Within GGA-PBEsol, spinel mercury chromite is found to have a calculated density of 7.60 g/cm^3. In experiments on it, the density is 7540 kg/m³ (cubic F).

La$_{2}$NiO$_{4}$ in Cmce, No. 64 was studied in HSE, where its E$_{g}$^HSE06 equals 3.42 eV. Measurements on La2NiO4 (Cmce) find an optical gap of 4.0 eV (for charge-transfer excitations, at an unstated temperature).

Within r2SCAN+rVV10, Rb$_{3}$FeS$_{3}$ in P2$_{1}$/c, No. 14 is found to have an average volume per atom of 29.6 Å³ per atom.

ScTaFe$_{2}$ in Fm$\bar{3}$m, No. 225 was studied in r2SCAN+rVV10, where its average volume per atom equals 14.1 Å³ per atom.

Within GGA-PBE, Mg2ZnNiO4 in P4/mmm is found to have an average volume per atom of 9.6 Å³ per atom.

Cs2CoFeSe4 in C2 was studied in r2SCAN+rVV10, where its calculated density equals 4.70 g/cm^3 and its atomization energy per atom equals 3.65 eV atom⁻¹.

LaCu$_{2}$Pd$_{4}$O$_{8}$ in I4/mmm, No. 139 was studied in r²SCAN (remark: the magnetic order is undecided), where its net magnetization equals 0.07 μB per atom.

V$_{2}$MoO$_{8}$ in P1, No. 1 was studied in r2SCAN+rVV10, where its formation energy from the elements equals -2.33 eV atom⁻¹.

Y$_{3}$O$_{3}$ICl$_{2}$ in C2/m, No. 12 was studied in HSE, where its calculated minimum vertical gap between the valence and conduction bands equals 5.57 eV.

Ba2MnSiO6 in P21 was studied in r2SCANh, where its E$_{g}$ (r2SCANh) equals 3.94 eV and its difference between the direct and fundamental band gaps (r2SCANh) equals 0.02 eV.

Nb$_{4}$Ni$_{3}$Os$_{9}$ in P4/mmm, No. 123 was studied in r²SCAN, where its net magnetization equals 0.00 μB per atom.

Within HSE, ReSeI in I$\bar{4}$m2, No. 119 is found to have a calculated minimum vertical gap between the valence and conduction bands of 0.91 eV.

LuMnPt in P$\bar{6}$2m, No. 189 was studied in r²SCAN, where its average volume per atom equals 19.3 Å³ per atom.

rubidium tellurite in P$\bar{3}$, No. 147 was studied in r²SCAN, where its net magnetization equals 0.00 μB per atom.

CsLuCdS3 in R3m was studied in HSE, where its calculated minimum vertical gap between the valence and conduction bands equals 3.26 eV.

chromium borate in R$\bar{3}$c, No. 167 was studied in G0W0@HSE06, where its G0W0/HSE06 lowest spin-allowed direct bandgap equals 5.08 eV, its CBM exchange splitting (G0W0, HSE06 starting point) equals 0.69 eV, its HSE06+G0W0 band gap equals 5.03 eV and its valence band edge spin splitting (HSE06+G0W0) equals 1.32 eV.